{"compound": "Na3Cu5O4", "space_group": "Cm", "method": "PBEsol", "cell volume per atom [Å³/atom]": 13.7}
{"compound": "AlBN2", "space_group": "R3", "method": "MACE-MPA-0+D3(BJ) (machine-learned potential)", "cell volume per atom [Å³/atom]": 9.7}
{"compound": "C14 Fe2Zr", "system": "at p = 4.5 GPa", "method": "r2SCAN", "cell volume per atom [Å³/atom]": 14.5, "experimental value": "Fe2Zr (Fd-3m) at ambient pressure: volume = 14.83 Å³/atom (diffraction)"}
{"compound": "Ta2ScYO8", "space_group": "P2", "method": "MACE-MPA-0 (machine-learned potential)", "cell volume per atom [Å³/atom]": 12.6}